PET-MAD-S 1.6 (machine-learned potential) predicts that Y2C3N6 in C2/m has a polycrystalline shear modulus in the Voigt-Reuss-Hill approximation of 44.46 GPa, a Young's modulus (Voigt–Reuss–Hill average) of 116.5 GPa, a Poisson's ratio (Hill) of 0.311, a longitudinal wave speed cL in a polycrystal of 6.786 km s⁻¹, an isotropic aggregate VS of 3.556 km s⁻¹ and a θD from the mean sound velocity of 506.4 K.
In the lab, Ga (complex, Cmce) shows a density of 5.91 g/cm³ (298 K). DFT (PBEsol) predicts that cubic Ga in Pa-3 has a crystal density of 6.397 g cm⁻³, an average nearest-neighbor distance of 2.796 Å, a lattice parameter a of 5.251 Å and a mean distance d_avg of the 7 nearest atoms from the Ga site of 2.808 Å.
hybrid DFT (HSE06) predicts that Sc6AlGaN8 in C2 has a calculated E_gap of 1.56 eV.
rev-vdW-DF2 gives Mo2SSe3 in P3m1 a V/N of 19.8 Å3/atom.
DFT (r2SCAN) predicts that orthorhombic Cr2TaMoC4 in Pmm2 (+0.75% uniaxial strain along [010]) has a lattice parameter a of 2.856 Å, a cell parameter along the b axis of 5.488 Å, a c of 4.953 Å, a crystal density of 9.175 g cm⁻³, an average nearest-neighbor distance of 2.095 Å and a shortest Ta nearest-neighbour distance of 2.221 Å.
r²SCAN+rVV10 predicts that orthorhombic MoSnTe4 in Cmc21 has a density of states within about 0.4 eV of the Fermi energy of 0.387 states/eV per atom, a degree of spin polarisation around EF of 2.56 % and a maximum atom-resolved spin moment of 1.078 Bohr magnetons.
PET-OMat-S (machine-learned potential) gives WCu5 in P-62m a lowest zone-center optical phonon frequency (negative if imaginary) of 91.46 1/cm.
DFT (LDA) gives Cd4MgSTe4 in Cm a calculated E_gap of 0.59 eV.
r²SCAN-L predicts that orthorhombic Ca2Ga6SiGe in Amm2 has a density of states within about 0.2 eV of the Fermi energy of 0.233 states/eV per atom.
hybrid DFT (HSE06) gives Cd3Hg2Se5 in Imm2 a formation energy per atom of -0.57 eV per atom.
hybrid DFT (HSE06) predicts that trigonal Sn3Pb2Si3 in P3m1 has a V/N of 30.3 Å3/atom.
Experiment gives FePd3 (atomically ordered cubic (Cu3Au type), Pm-3m) a bulk modulus of 183 GPa (high-pressure powder neutron diffraction). DFT (LDA) gives FePd3 in I4/mmm a B0 of 221 GPa.
DFT (PBEsol) gives tetragonal La2Ir3CdSi4 in P-4m2 (at 1.5 GPa) a density of states within about 0.2 eV of the Fermi energy of 0.611 states/eV per atom.
PET-OMat-S (machine-learned potential) gives orthorhombic RuPt4NiGe4 in Amm2 a V/N of 15.8 Å3/atom.
SCAN predicts that tetragonal AgGaS2 (+3.6% biaxial strain in the (100) plane) has a harmonic mean of the directional hole effective masses of 0.495 m_0, a median of the optical transition energies of 5.839 eV, a strain energy Es of 11.19 meV/atom and an average of the two in-plane principal stresses (tension taken as positive) of 2.322 GPa.
Experiment gives CdSe (wurtzite, P63mc) a bulk modulus of 53 GPa. Stillinger-Weber (force field) predicts that rhombohedral CdSe in R3m has a B0 of 54 GPa.
MS2 predicts that tetragonal SrBaHf2O6 in P4/mmm has a V/N of 14.1 Å3/atom.
rev-vdW-DF2 predicts that tetragonal BaAs2Nb2O9 in I4/mmm has an optical absorption threshold at 10 per micron of 2.851 eV, an optical reflectance for 589 nm light of 25.15 %, a refractive index at a wavelength of 589 nm of 3.012, a k (589 nm) of 0.035, a refractive index at a wavelength of 193 nm of 1.858 and a k (193 nm) of 1.429.
B1WC gives monoclinic CoPtBr6 in C2/m (spins alternating (010) planes) a calculated E_gap of 2.23 eV.
DFT (PBEsol) predicts that cubic CrHf2Pd in Fm-3m has a B0 of 170 GPa.
In the lab, unstrained RuSi (P213) shows a band gap of 0.26 eV (electrical transport). DFT (r2SCAN) predicts that FeSi-type RuSi (+1.5% biaxial strain in the (111) plane) has a calculated direct gap Eg,dir of 0.376 eV.
MS0 predicts that hexagonal Pt2In in P63/mmc has a V/N of 16.4 Å3/atom.
In experiments on unstrained Ti4AlN3 (P63/mmc), the volume is 11.33 Å³/atom (diffraction). DFT (r2SCAN) gives Ti4AlN3 MAX phase (+3% biaxial strain in the (10-10) plane) a V/N of 11.8 Å3/atom.
Measurements on ZnY (Pm-3m) find a = 3.577 Å (CsCl type, 298 K). DFT (PBEsol) gives CsCl-type ZnY a lattice parameter a of 3.519 Å, a crystal density of 5.881 g cm⁻³ and an average nearest-neighbor distance of 3.047 Å.